formula & symmetry & case & theory & remark & result & measured \\
\hline
intermetallic Nb$_{8}$CuCd & P4mm, tetragonal & - & r2SCAN meta-GGA & - & bulk modulus B 157 GPa & - \\
LiNiF$_{3}$ (lithium nickel fluoride) & R-3c, rhombohedral & - & r2SCAN meta-GGA & - & bulk modulus B 99 GPa & - \\
Pt$_{2}$SiS$_{6}$ & Pnnm, orthorhombic & - & Boltzmann equation in r2SCAN+rVV10 & without scattering by electrons; metallic, and in good metals electrons carry most of the heat; the lattice part leaves out scattering by electrons, so may be too high & max-to-min anisotropy ratio of the phonon thermal conductivity at 300 K from r²SCAN BTE calculations 1.67; lowest directional κ$_{L}$ at 300 K (r2SCAN, phonon BTE) 3.31 W/mK; average lattice thermal conductivity at 300 K (r2SCAN+rVV10) 4.1 W/mK & - \\
SrC2N4H2 & C2/c & - & r2SCANh & - & static relative permittivity 7 & - \\
Mg2SnGeN4 & I-4 & temperature: 300 & HSE06 hybrid DFT & - & lattice thermal conductivity along the c axis at 300 K (BTE, HSE06) 51.72 W/mK & - \\
Te$_{8}$S & C2, monoclinic & temperature: 300, bands: hse06, carriers: holes, doping: 19 & r2SCAN's bands fitted to HSE06's (with spin-orbit coupling) & - & band gap used in the calculation (HSE06 with spin-orbit coupling) 0.60 eV & - \\
L12 Fe$_{3}$Ge & - & - & revTPSS & - & ρ 8.64 g/cc; DOS at E$_{F}$ 0.61 per eV per atom & - \\
WH2 & P63mc & - & r2SCAN meta-GGA & - & heat of formation 0.3 eV/atom & - \\
BaOs$_{2}$Si$_{2}$ (barium osmium silicide) & Pnma, orthorhombic & (001)-oriented surface & r2SCAN meta-GGA & - & E$_{surf}$ 1.0 J/m2 & - \\
Sc3SeS3 & Cm & - & G0W0@r2SCAN & - & excited-electron lifetime at 2 eV from one-shot GW 1.5 fs; G₀W₀ IMFP for 2 eV electrons 0.2 nm; G₀W₀ IMFP for 5 eV electrons 0.9 nm; quasihole lifetime at 2 eV from one-shot GW 14.5 fs; hole IMFP at 2 eV (G0W0) 4.0 nm & - \\
Hg3SnO2F6 & R-3m & - & B3LYP & - & heat of formation -1.6 eV/atom & - \\
K$_{20}$NaGe$_{5}$O$_{4}$ & F-43m, cubic & - & r2SCAN, from the optical spectrum & - & ħω_p (Drude) 1.64 eV & - \\
1T-silicon ditelluride & - & - & r2SCAN, for the best-conducting or the mean polarisation & above a zero of ε1 at 1.17 eV that is too damped to count & lowest plasmon energy for the most conductive or the average polarisation 17.66 eV & - \\
Hf$_{2}$CS$_{2}$ & P-3m1, trigonal & - & rev-vdW-DF2 & - & magnetic moment per atom 0.0 μB/atom & - \\
La$_{2}$W$_{3}$O$_{12}$ (lanthanum(III) tungstate) & P-42$_{1}$m, tetragonal & - & r2SCAN0 & - & average volume per atom 19 Å³ per atom & - \\
LiTiNbO$_{5}$ (lithium titanium niobium oxide) & Cmc2$_{1}$, orthorhombic & - & r2SCAN meta-GGA & - & ε$_{∞}$ 4.66; min. optical phonon freq. 77 cm-1; highest zone-centre phonon wavenumber with the longitudinal-optical (LO) correction 903 cm-1; maximum principal refractive index n$_{max}$ 2.22; largest principal component of the Born dynamical charge on niobium 7.24 e & - \\
La$_{5}$InS$_{4}$ (lanthanum indium sulfide) & I4/m, tetragonal & - & r2SCAN meta-GGA & - & 300 K resistivity of 8-nm-wide square nanowires calculated with the r²SCAN functional 54.6 μΩ-cm & - \\
TiGeVO6 & Pna21 & - & r2SCAN+U & - & heat of formation -2.5 eV/atom & - \\
intermetallic ZrAuGa & F-43m, cubic & carriers: holes & PBEsol, with the gap widened to HSE06's & - & electronic dielectric constant with a scissor shift to the HSE06 band gap 19.8; static permittivity ε$_{s}$ (HSE06-corrected band gap) 22.1 & - \\
Y$_{3}$Sn$_{2}$SbTe$_{8}$ & C2/m, monoclinic & - & HSE06 hybrid DFT & - & calculated min. direct gap 1.79 eV; calculated energy gap including spin-orbit interaction 1.40 eV & - \\
NiBeSi (nickel beryllium silicide) & P4$_{2}$/mmc, tetragonal & - & r2SCAN meta-GGA & - & magnetic moment per atom 0.0 μB/atom & - \\
ClO$_{3}$F (11-20) surface & R3m, rhombohedral & - & r2SCAN+rVV10 & - & E$_{surf}$ 0.1 J/m2 & - \\
Bi$_{6}$TeO$_{12}$ & R-3, rhombohedral & temperature: 300 & Boltzmann equation in PET-MAD, on a structure that the potential relaxed and DFT didn't & - & average lattice thermal conductivity at 300 K from the Boltzmann transport equation with a machine-learned potential 2.08 W/mK; lattice thermal conductivity along the most conductive direction at 300 K from the Boltzmann transport equation with a machine-learned potential 3.14 W/mK; Tr(κ$_{L}$)/3 of the isotope-pure crystal at 300 K from the phonon Boltzmann equation with an ML interatomic potential 2.08 W/mK; average phonon linewidth-to-frequency ratio at 300 K from the Boltzmann transport equation with a machine-learned interatomic potential 3.70 %; off-diagonal fraction κ$_{OD}$/κ$_{L}$ at 300 K (phonon Boltzmann transport, MLFF) 18.00 %; four-phonon scattering fraction for heat-carrying phonons at 300 K (BTE, MLIP) 8.0 % & - \\
YInN$_{2}$ (yttrium indium nitride) & R-3m, rhombohedral & - & HSE06 hybrid DFT & - & calculated min. direct gap 3.00 eV; calculated energy gap including spin-orbit interaction 2.74 eV & - \\
pyrite-type SnO2 & Pa-3 & - & HSE06 hybrid DFT & - & calculated min. direct gap 2.79 eV; calculated energy gap including spin-orbit interaction 2.68 eV; ρ 7.61 g/cc; decomposition energy ΔE$_{d}$ (compound minus competing phases) 115 meV atom⁻¹ & SnO2 (P42/mnm): band gap = 3.5 eV (approximate); SnO2 (rutile, P42/mnm): band gap = 3.8 eV (powder, UV-vis-NIR diffuse reflectance); SnO2 (tetragonal, P42/mnm): density = 6.9 g/cm³ \\
InTaO$_{3}$F$_{2}$ & Pmma, orthorhombic & - & HSE06 hybrid DFT & - & calculated min. direct gap 3.63 eV; calculated energy gap including spin-orbit interaction 3.63 eV; ρ 6.60 g/cc; decomposition energy ΔE$_{d}$ (compound minus competing phases) 142 meV atom⁻¹ & - \\
intermetallic Mg$_{5}$Hg$_{2}$Ga (001) surface & I4/mcm, tetragonal & - & r2SCAN meta-GGA & - & work function 3.9 eV & - \\
CsGe7P15 & R3m & temperature: 900, bands: hse06, carriers: electrons, doping: 19 & perturbation theory (r2SCAN) & - & AMSET input high-frequency relative permittivity 11.2 & - \\
K$_{2}$Hg$_{2}$Sb$_{2}$Te$_{5}$S & Pmn2$_{1}$, orthorhombic & - & r2SCANh & - & calculated min. direct gap 1.53 eV; ρ 5.23 g/cc; decomposition energy ΔE$_{d}$ (compound minus competing phases) 21 meV atom⁻¹ & - \\
LaBi$_{2}$Te$_{4}$I & R3m, rhombohedral & - & optB86b-vdW & - & calculated min. direct gap 0.99 eV & - \\
C15 Laves phase BaPd$_{2}$ & Fd-3m, cubic & - & r2SCAN, for the best-conducting or the mean polarisation & - & photon energy at which the interband ε$_{2}$ reaches 1 for the best-conducting or the mean polarization 0.31 eV & - \\
CdGaAsSe & P3m1, trigonal & - & r2SCAN meta-GGA & - & heat of formation -0.6 eV/atom & - \\